Crystal & Symmetry & System & Functional & Mean atomic volume [Å³/atom] & expt. \\
\hline
Hf1 In1 Pd2 & P4/mmm & -1.5% uniaxial strain along [100] & r2SCAN meta-GGA & 18.0 & - \\
Al3 Co1 Cu2 Li1 Sc1 Ti1 & Pm & - & BEEF-vdW & 14.9 & - \\
As2 Ba1 Ge1 Sr1 & P2₁ & - & r2SCAN meta-GGA & 30.0 & - \\
Al2 Co1 Ga1 & Cmcm & -2% biaxial strain in the (010) plane & r²SCAN+rVV10 & 13.3 & - \\
Nb7Co6 & R-3m & - & r2SCAN meta-GGA & 14.1 & - \\
Hf1 Se4 Sn1 & P-3m1 & +1% biaxial strain in the (0001) plane & rev-vdW-DF2 & 26.1 & - \\
Pt1 Se3 Ta1 Te1 & Cm & -1% biaxial strain in the (100) plane & r²SCAN+D3(BJ) & 23.3 & - \\
Pt4 Ru5 & I4/mmm & - & r²SCAN+SOC & 14.3 & - \\
C4 Nb1 W2 Zr1 & C2/m & +0.8% biaxial strain in the (001) plane & PET-OMat-S (machine-learned potential) & 11.4 & - \\
Cl6 K1 Ni1 Rh1 & P-31m & - & rev-vdW-DF2 & 24.7 & - \\
Ge3 Y1 & Cmcm & +1% biaxial strain in the (100) plane & DFT (PBEsol) & 20.2 & - \\
Ca1 N3 Os1 & Cmcm & - & DFT (PBEsol) & 13.4 & - \\
ordered Mg₀.₈Zn₀.₂S & R3m & - & r2SCAN meta-GGA & 22.0 & - \\
Al1 Co1 Ir1 Mn1 & P4₂/mmc & - & DFT (PBEsol) & 12.4 & - \\
AlB2-type TiB₂ & - & - & TM & 8.4 & volume = 8.55 Å³/atom (diffraction) \\
Cr1 F4 Sr1 & I4/mcm & spins ferromagnetic & HSE06 hybrid DFT & 14.9 & Cr1 F4 Sr1 (I4/mcm): volume = 14.64 Å³/atom (diffraction) \\